We ran r2SCAN on a Zn atom (bonded to 4 O; 2.60 Å from the defect) at an O vacancy holding one H (charge +1; as H on metal; the missing O was bonded to 2 Ga and 2 Zn; nearest metals Zn at 1.7 Å, Ga at 1.7 Å, Ga at 2.3 Å, Zn at 2.6 Å and Zn at 3.6 Å) in InGaZnO4 (amorphous) (remark: not checked against measurements; a learned potential made the glass; without the cell's charged background, about 0.2 eV higher per unit of positive charge; with the core hole its sign may differ) and found that its initial-state chemical shift of the Zn 1s binding energy from its mean in the defect-free film is -0.21 eV and its defect-induced initial-state shift in the Zn 1s binding energy of the same atom is -0.14 eV.
When an isolated system of one neutral nickel atom and one neutral thallium atom (lowest state found, positive when the dipole vector (− to +) points toward Tl) is calculated with scalar-relativistic r²SCAN, the dipole moment function μ(R) at R = 1.4 Å is 1.01 D, the dipole moment function μ(R) at R = 1.5 Å is 0.90 D, the dipole moment function μ(R) at R = 1.6 Å is 0.76 D, the dipole moment function μ(R) at R = 1.8 Å is 0.43 D, the dipole moment function μ(R) at R = 2 Å is 0.51 D and the dipole moment function μ(R) at R = 2.2 Å is 0.74 D.
When an ordered monolayer of the thiol C12H26S (R-SH → RS* + ½ H2, R = dodecyl) on (110) face of bare tantalum is calculated with rev-vdW-DF2 (remark: not checked against measurements; a small difference, which magnifies errors), the ΔE_rxn per additional molecule for a coverage change from 3.72 to 4.35 nm⁻² (exothermic if negative) is -3.4 eV and the ΔE_rxn per additional molecule for a coverage change from 4.35 to 5.21 nm⁻² (exothermic if negative) is -2.8 eV.
We ran LAK on r²SCAN geometries on a Zn atom (bonded to 4 O; 3.24 Å from the defect) at an O vacancy holding one H (charge +1; as H on metal; the missing O was bonded to 1 In, 1 Ga and 1 Zn; nearest metals Ga at 1.8 Å, In at 2.0 Å, Zn at 2.8 Å, In at 3.4 Å and Zn at 3.7 Å) in amorphous indium gallium zinc oxide with an atomic ratio of In:Ga:Zn = 5:1:6 (remark: such values missed their lab check; a learned potential made the glass) and found that its ⁶⁷Zn quadrupolar coupling constant C_Q is -17.5 MHz.
We ran PBEsol on Mo and found that its lattice parameter a is 3.1298 Å. Measurements on it find a = 3.146 Å (X-ray powder camera).
When a surface Si atom (bonded to 3 Co and 3 Si, and to C of the adsorbate; level with the adsorbate-free surface's top heavy atom) beside reacted CF3 (split into CF2 (on Co and Si) and F (on Si)) on adsorbate-free CoSi2(111) cut to expose an intact Si-Co-Si sandwich layer (surface coverage 0.91 nm⁻²) is calculated with RPBE ΔSCF on r²SCAN+rVV10 geometries (remark: its lab check passed, but had no case like this; other products may be lower), the silicon 2p3/2 electron binding energy below the Fermi level after calibration against a single experimental peak is 99.05 eV and the Si 2p3/2 binding energy shift relative to the substrate peak is -0.44 eV.
We ran HSE06 on a defect pair of a hydrogen interstitial defect and a nitrogen interstitial defect in monoclinic HfO2 (M_tot = 1 μ_B at q = +3, M_tot = 0 μ_B at q = +2, metastable state at q = +2) (remark: the pair isn't bound at some charges; the host also self-traps holes; such barriers missed their lab check, and real ones can be far lower) and found that its E_b,p (classical, CC diagram, q = +2 before capture) is 0.00 eV and its Marcus barrier for hole capture in charge state +2 is 0.00 eV.
When a single selenium atom on an unsupported h-BN monolayer missing one nitrogen atom (the relaxed defect's two sides differ, and one is called the upper) is calculated with r²SCAN+rVV10 (remark: r2SCAN+rVV10 missed the one such barrier measured), the transition-state energy E_TS for penetration (isolated-atom reference) is -1.55 eV and the energy relative to an adatom on the pristine sheet (at the transition state for passing through) is -1.10 eV.
When Nb migration by the vacancy mechanism in C54 TiSi2 in Fddd (path: the lowest for long-range travel, on Ti's site, paired with a vacancy of Ti) is calculated with RPBE (remark: a rival form or path lies close; not checked against measurements), the volume of migration, defined as +∂E_m/∂p is 10.1 Å^3, the strain derivative of the migration barrier for biaxial strain in the (001) plane (tensile positive) is -119 meV/% and the slope of the hopping barrier versus tensile strain for uniaxial loading along [100] is -24 meV/%.
We ran HSE06 at r²SCAN's lattice on Cl on C's site next to N on C's site in 4H-SiC in P63mc (4H polytype, charge +2, C1 symmetry, atom: the defect's N, with 3 Si as neighbours) and found that its ω_E (stiffest axis, all other atoms clamped) is 796 cm-1.
We ran RPBE//r²SCAN+rVV10 on the etch step (*Si)2(*SiH)SiF + HF(g) + HF(g) → (*Si)2SiF2 + *SiH2 + HF(g) (HF breaking the Si-Si dimer bond, with a second HF as the proton's relay) on (2×1)-reconstructed Si(100) carrying one H on every dimer atom (1.18 nm² supercell) (remark: r2SCAN+rVV10 missed its lab check on barriers; other bonds change too) and found that its barrier for the reverse step, starting from the adsorbed products is 0.50 eV.
We ran rev-vdW-DF2//r²SCAN+rVV10 on nitrogen atom adsorbed on an amorphous Al2O3 film surface with 7.2 × 10¹⁴ OH/cm² (coverage of 0.90 nm⁻²) (remark: not checked against measurements; one small patch, and a learned potential made the glass; the surface is metastable, as it has a lower form; at best metastable, as a reacted form is lower in r2SCAN+rVV10; a bond of the surface opens) and found that its adsorbate binding energy E_b (more negative = stronger binding) is -1.34 eV and its adsorption energy referenced to half a gas-phase N2 molecule is 3.81 eV.
We ran HSE06 ΔSCF on r²SCAN+rVV10 geometries on a Cl atom (in BCl2; bonded to B; one of 2 alike) of reacted BCl3 (split into BCl2 (on O) and Cl (on Si)) on amorphous SiO2 with 4.1 F per nm² (coverage 0.69 per nm²) (remark: its lab check passed, but had no case like this; one small patch, and a learned potential made the glass; the surface is metastable, as it has a lower form; other products may be lower) and found that its Cl 2p3/2 BE (vs. E_vac of the adsorbate-free surface, one-point calibration to experiment) is 206.33 eV.
When *AlHF2 → *AlHF + *F over Ir(111) is calculated with harmonic transition-state theory on RPBE//rev-vdW-DF2 (remark: a bond is so stretched that an adsorbate may be little more than its pieces; the barrier may be too low, as DFT didn't follow the whole path; the barrier may be far too high, as the path may not begin at the reactant's lowest pose), the log10(k_1/s⁻¹), forward step, T = 200 °C is -15.4, the log10(k_1/s⁻¹), forward step, T = 300 °C is -10.5, the log10(k_1/s⁻¹), forward step, T = 400 °C is -7.1 and the log10 of the site-normalized backward rate constant in s⁻¹ at unit coverages, 300 °C is -0.8.
When a boron interstitial defect in AsGa is calculated with r²SCAN with HSE06 band edges (remark: a lower state may be missing; a charge may not be stable), the ZPL position for hole capture by a center of charge 0 is 0.94 eV, the relaxation energy for hole capture in charge state 0 is 0.51 eV and the emission linewidth at 300 K for hole capture by the 0 charge state is 0.39 eV.
When an oxygen vacancy in c-In2O3 (charge 0, atom: In with 5 O at 2.12 to 2.24 Å, 2.1 Å from the defect) is calculated with r²SCAN ΔSCF (remark: such values missed their lab check, which had only other elements; this charge is never the stable one in HSE06), the initial-state component of the indium 3d XPS chemical shift, referenced to the same crystallographic site in the defect-free host is 0.40 eV.
We ran r2SCAN on an O atom (bonded to 4 Zn; 3.59 Å from the defect) at an O vacancy holding two H (charge +2; as one H on metal and a hydroxyl; the missing O was bonded to 1 In and 3 Zn; nearest metals Zn at 1.9 Å, Zn at 2.2 Å, In at 2.3 Å, Zn at 2.8 Å and Zn at 3.1 Å) in amorphous In-Zn oxide (In:Zn = 1:5) (remark: such values missed their lab check; a learned potential made the glass) and found that its ¹⁷O quadrupole coupling C_Q (eQV_zz/h) is -2.36 MHz and its quadrupole asymmetry parameter η is 0.81.
We ran r²SCAN+rVV10 on a full inhibitor layer of ethanethiol (bound by EtSH → C2H5S* + ½ H2) on bare copper(111) (1.48 nm² periodic slab, molecular surface concentration 6.1 nm⁻²) and found that its mean S-Cu bond length to the surface is 2.32 Å, its Bader charge of the largest adsorbed moiety of a molecule, averaged over the molecules is -0.41 e and its Δμ per cell vs. the uninhibited surface (positive for positive end outward) is 1.44 e Å.
We ran r2SCAN on complex of one oxygen vacancy and 2 chlorine atoms near the a-Al2O3/a-InGaZnO4 interface (depth in a-InGaZnO4 = 0.2 Å, relative to interface 1) (remark: one site in one model; a lower structure may be missing; not checked against measurements) and found that its E_B (positive = exothermic binding) from 2 atomic Cl, same charge +2 on both sides of the reaction is 2.33 eV, its energy released on binding 2 free Cl atoms, for E_F = E_VBM of amorphous InGaZnO4 is 2.33 eV, its −ΔE for the capture of 2 free Cl atoms, E_F at midgap of a-InGaZnO4 is 2.83 eV and its energy released on binding 2 free Cl atoms, for E_F = E_CBM of amorphous InGaZnO4 is 4.34 eV.
When a free-standing (001) film of 6 cation layers cut from polar orthorhombic (Pca21) ZrO2 (polar axis c, at +3% biaxial strain, with 1 × (OH⁻ added on the positive face and H⁺ added on the negative face) per 28 Å² cell) is calculated with r²SCAN+rVV10 (remark: not checked against measurements), the interplanar spacing of cation planes 1 and 2, indexed from the surface the polarization points toward is 2.361 Å, the interplanar spacing of cation planes 2 and 3, indexed from the surface the polarization points toward is 2.462 Å, the interplanar spacing of cation planes 3 and 4, indexed from the surface the polarization points toward is 2.467 Å, the interplanar spacing of cation planes 4 and 5, indexed from the surface the polarization points toward is 2.536 Å and the interplanar spacing of cation planes 5 and 6, indexed from the surface the polarization points toward is 2.439 Å.
We ran rev-vdW-DF2 on H atom transfer from adsorbed CH3CH2CH2 to the Si-terminated Mo3Si(110) surface, leaving CH3CHCH2* (remark: not checked against measurements) and found that its reaction energy with each species adsorbed separately is 0.72 eV.
When the reaction Ru(C2H5)Cp(CO)2* → Ru(C2H4)Cp(CO)2* + H* on Ru(0001) precovered with 7.5 H per nm² (supercell area of 1.59 nm²) is calculated with rev-vdW-DF2, the length of the breaking C-H bond in the transition state is 1.59 Å, the magnitude of the imaginary vibrational wavenumber at the saddle point, slab kept rigid is 819 cm-1, the Bader charge on the adsorbate in the transition state (net) is -0.87 e and the zero-point energy correction to the forward activation energy is -0.19 eV.
We ran PBEsol on the Σ7 (111) twist grain boundary in fcc Rh (remark: not checked against measurements) and found that its W_sep is 4.18 J m⁻².
We ran transition-state theory on r²SCAN+rVV10 on the reaction SiH2Cl2(g) → SiH2Cl* + Cl* (dissociative adsorption; the two halves go to the two atoms of one dimer) at whichever two nearby dimer atoms give the lowest path (bare Si and bare Si) on clean Ge(001)-2×1, with its top layer of Si (2.56 nm² cell) (remark: this method missed its lab check on barriers) and found that its log₁₀ of the rate of crossing the barrier from the gas, per free site, in s⁻¹, at p = 1 Torr and T = 300 °C is 3.6, its log₁₀ of the rate of crossing the barrier from the gas, per free site, in s⁻¹, at p = 1 Torr and T = 400 °C is 3.2, its log₁₀ of the rate of crossing the barrier from the gas, per free site, in s⁻¹, at p = 1 Torr and T = 500 °C is 3.0, its log10 of the rate constant in s⁻¹ from the adsorbed state at 300 °C is 11.6, its log10 of the rate constant in s⁻¹ from the adsorbed state at 400 °C is 11.7 and its log10 of the rate constant in s⁻¹ from the adsorbed state at 500 °C is 11.7.
When one impact of a neutral 6.8 eV Xe atom on bare Pt(111) slab (projectile launched 30° from the normal, aimed to miss one top-layer platinum atom by 1.38 Å and another by 1.86 Å, 0 K substrate, taken when the projectile feels the strongest force) is calculated with r²SCAN molecular dynamics (remark: one trajectory, not a mean), the force acting on the projectile is 12.6 eV/Å, the d(projectile–nearest Pt) is 2.14 Å, the projectile depth coordinate measured from the host's highest atom (positive into the solid) is -1.92 Å and the instantaneous projectile kinetic energy is 2.96 eV.
We ran rev-vdW-DF2 on the NH3-covered Mo/N-terminated β-Mo2N(001) surface (supercell area of 1.08 nm²) (remark: not checked against measurements; at best metastable in rev-vdW-DF2) and found that its E_ads per adsorbate at 9.3 nm⁻² (average, negative = bound) is -0.76 eV.
We ran LDA on KNbO3 in its perovskite form (film orientation: (001), biaxial strain: -2%, space group: P4mm, axes: pseudocubic with a ≤ b, single domain, fixed strain, 0 K) (remark: the same calculation in r2SCAN+rVV10 missed its lab check; the cell is polar, so this may be a frozen ferroelectric's response) and found that its average static permittivity ⟨ε_s⟩ is 99.1, its zero-frequency dielectric constant for E ⊥ film plane is 18.6, its static dielectric tensor component ε_aa is 139, its total (electronic + ionic) dielectric constant along b is 140 and its static dielectric tensor component ε_cc is 18.6.
We ran ωB97M-V//PBE0-D3(BJ) in PySCF on the gas-phase reaction Zr(iBu)Cl3 → ZrHCl3 + Me2C=CH2 (remark: not checked against measurements) and found that its ΔrH(298 K) is 124.3 kJ mol⁻¹.
We ran rev-vdW-DF2 on W in place of one N atom in the top plane of the N-terminated ε-TaN(10-11) surface (W displaced from the lattice site after relaxation) (remark: this method missed its lab check on pure metals; reference state: metastable, as a structure with a displaced host atom lies over 1 eV lower) and found that its seg. energy (ref. like site at depth 4.8 Å, negative favors this site) is -5.23 eV.
We ran r²SCAN+rVV10 on the nonpolar Pbcn phase of HfO2 with 3.12% of the cations replaced by La, 3.12% by Al and 1.56% of the O atoms removed for charge neutrality (cell and ions relaxed to zero stress, single Hf30LaAlO63 SQS cell) and found that its mean La charge state from Bader partitioning, positive for electron loss is 2.13 e, its mean Hf charge state from Bader partitioning, positive for electron loss is 2.73 e, its mean Al charge state from Bader partitioning, positive for electron loss is 2.60 e and its mean O charge state from Bader partitioning, positive for electron loss is -1.38 e.
When HfO2 in the antipolar Pbca structure, dual-substituted on the cation sublattice with 3.12% La and 3.12% Nb (cell and ions relaxed to zero stress, single Hf30LaNbO64 SQS cell) is calculated with PBEsol (remark: not checked against measurements), the minimum pseudocubic lattice parameter is 5.009 Å, the second-longest pseudocubic lattice parameter is 5.062 Å and the maximum pseudocubic lattice parameter is 5.228 Å.
When non-polar orthorhombic (Pbcn) HfO2 with N on 6.25% of the anion sites and compensating vacancies on 3.12% of the O sites (Hf32O58N4 supercell, cell shape and volume relaxed to zero stress) is calculated with HSE06 on r²SCAN+rVV10 geometries (remark: not checked against measurements), the relative energy (polar Pca2_1 phase = 0) is 79.2 meV per formula unit.